Calculated properties

r2SCAN predicts that a gold dopant on a silver site in 2H-AgAlO2 (1 out of 8) has a unit cell dimension a of 2.882 Å, a lattice parameter c of 12.26 Å, an average bond length at the dopant site (2 nearest neighbors) of 2.070 Å and a volumetric strain based on volume per atom of 0.156 %. PBEsol gives HfZr2Ti2N5 [I4mm, No. 107] a unit cell dimension a of 3.134 Å, a lattice parameter c of 22.10 Å, a calculated density of 8.060 g/cm3, an average nearest-neighbor distance of 2.172 Å and a min. internuclear distance of 2.139 Å. HSE06 gives a palladium dopant on a silicon site in cubic CaSiO3 perovskite (12.5% Pd doping) a unit cell dimension a of 3.607 Å, an average bond length at the dopant site (6 nearest neighbors) of 1.903 Å and a volumetric strain based on volume per atom of 3.416 %. r2SCAN predicts that a niobium dopant on a tantalum site in Ta4AlGe [P4/mcc, No. 124] (1 out of 16) has a unit cell dimension a of 6.274 Å, a lattice parameter c of 5.159 Å, an average bond length at the dopant site (15 nearest neighbors) of 3.074 Å and a volumetric strain based on volume per atom of 0.124 %. r2SCAN predicts that Sn2Ge3C [P3m1] has a unit cell dimension a of 3.967 Å and a lattice parameter c of 9.890 Å. r²SCAN+D3(BJ) gives beta-TeI a unit cell dimension a of 15.70 Å, a lattice parameter b of 4.206 Å and a lattice parameter c of 12.24 Å. Experimentally, TeI (C2/m) has a = 15.383, b = 4.182, c = 11.999 Å (crystal structure determination, on the paper's own axes). PBEsol gives a mercury dopant on an aluminum site in L21 MnFe2Al (1 out of 8) (remark: not the ground state) a unit cell dimension a of 5.641 Å, an average bond length at the dopant site (8 nearest neighbors) of 2.537 Å and a volumetric strain based on volume per atom of 2.178 %. r2SCAN predicts that a copper dopant on a zinc site in BaZnSn2 [C2/c, No. 15] (1 out of 8) has a unit cell dimension a of 4.997 Å, a lattice parameter b of 19.43 Å, a lattice parameter c of 4.753 Å, an average bond length at the dopant site (5 nearest neighbors) of 2.694 Å and a volumetric strain based on volume per atom of -0.966 %.